First-principles data

InGaO$_{2}$ (indium gallium oxide) (P4mm, no. 99) / LDA / DOS within ~0.2 eV of E$_{F}$ 0.441 states/eV per atom / mean magnitude of the group velocity on the Fermi surface 3.176 10⁵ m/s
Sb$_{3}$Al$_{4}$P$_{4}$As$_{3}$ (R3m, no. 160) / PBE / theoretical energy band gap 0.0 eV
BeO (beryllium oxide) (P4$_{2}$/mnm, no. 136), -1% biaxial strain in the (001) plane / PBE / theoretical energy band gap 7.2 eV [observed: unstrained BeO (wurtzite, P63mc): band gap = 10.6 eV]
HgGeTe$_{2}$, two-dimensional crystal, -1.2% biaxial strain in its plane / RPBE / theoretical direct band gap 0.293 eV
B1 ZrN / PBE (remark: without LO-TO splitting) / highest optical phonon frequency at Γ 477 1/cm
CsMgF3 (Pm-3m), on the lattice of RbMgF3 / PBE / theoretical direct band gap 7.322 eV
Zr$_{3}$SiO$_{8}$ (P2/m, no. 10), on the lattice of Sn3SiO8 / PBE0@PBE / theoretical energy band gap 5.5 eV
In$_{8}$Te$_{3}$Se$_{3}$S$_{2}$ (P3m1, no. 156) / PBE+D3(BJ) / E$_{f}$ -0.4 eV/atom
Hf$_{2}$Ta$_{3}$WC$_{6}$ (hafnium tantalum tungsten carbide) (Cm, no. 8) / PBE / density 13.95 g/cm³ / mean nearest-neighbour distance 2.232 angstrom / a 13.90 angstrom / length of lattice vector b 3.192 angstrom / cell length c 6.375 angstrom / β (conventional cell) 103.3 °
Ru2PtNi (P4/mmm), on the lattice of Fe2PtNi / r2SCAN / DOS within ~0.2 eV of E$_{F}$ 0.974 states/eV per atom / mean magnitude of the group velocity on the Fermi surface 4.313 10⁵ m/s / spin polarization near the Fermi level 0.82 % / maximum atom-resolved spin moment 0.850 Bohr magnetons
K2MnV2O7 (P-421m) / r2SCAN / magnetic moment 0.4 Bohr magnetons per atom
CaPbTi$_{2}$O$_{6}$ (calcium lead titanium oxide) (Pmm2, no. 25) / PBEsol / E$_{f}$ -2.8 eV/atom